Crystal  Space group  Case  experiment  Functional  Remark  Result
MgTiS$_{2}$  P6$_{3}$/mmc, No. 194  -  -  r²SCAN  -  density ρ 3.47 g/cc; formation energy with respect to competing phases 136 meV per atom; E$_{coh}$ 4.60 eV/atom
GaAl$_{2}$N$_{3}$  Cmc2$_{1}$, No. 36  -  GaAl2N3 (alloy, P63mc): band gap 4.87 eV (film, optical transmittance and reflectance)  DD-RSH-CAM with spin-orbit coupling  -  computed bandgap 5.5 eV
zinc-blende ZnS  F-43m, No. 216  -  -  HSE06+D3  -  total magnetic moment per atom 0.0 μB/atom
CoNi$_{12}$Ga$_{2}$Sb  P4/mmm, No. 123  -  -  r²SCAN  -  bulk modulus 201 GPa
Mg$_{4}$Sc$_{5}$In$_{3}$S$_{16}$  P1, No. 1  -  -  r2SCAN+rVV10  -  volume 22 Å³ per atom
InAl$_{3}$Sb$_{4}$  Pmc2$_{1}$, No. 26  -  -  DD-r2SCANH with spin-orbit coupling  -  E$_{g}$^dir − E$_{g}$ (DD-r2SCANH) 0.00 eV
VNiPt$_{2}$  I4/mmm, No. 139  Va$_\text{Pt}$ (q = 0) center  -  r²SCAN  -  total magnetic moment change ΔM upon vacancy formation 0.00 μB
LiSrP  P4/nmm, No. 129  -  -  HSE  -  formation energy from the elements -1.1 eV/atom
TaIrSi  Pnma, No. 62  -  -  r²SCAN  -  modulus of elasticity in shear 140 GPa; elastic modulus 359 GPa
Hg$_{2}$GeSiAs$_{4}$  I-4, No. 82  H$_\text{i}$ center  -  a hydrogen-like model (on r2SCAN+rVV10's band mass)  a hydrogen-like estimate  depth of the deepest CTL from the closest band edge 0.00 eV; E$_{C}$ − E$_{D}$ 0.00 eV
GaTi$_{17}$O$_{36}$  I-4m2, No. 119  -  -  r²SCAN  -  volume 11 Å³ per atom
NaTlF$_{4}$  P6$_{3}$mc, No. 186  -  -  r2SCAN+rVV10  -  bulk modulus 58 GPa
Mg2Sc3S5  I4/mmm  -  -  r2SCAN+rVV10  -  volume 18 Å³ per atom
Al$_{4}$GeSe$_{2}$(0001) surface  R-3m, No. 166  -  -  r²SCAN  -  surface energy per unit area 0.0 J/m²
ScWN(001) surface  P4/nmm, No. 129  -  -  r²SCAN  -  E$_{vac}$ − E$_{F}$ 2.5 eV
KFe5Si2O12  C2  -  -  r2SCAN+U  -  density ρ 3.66 g/cc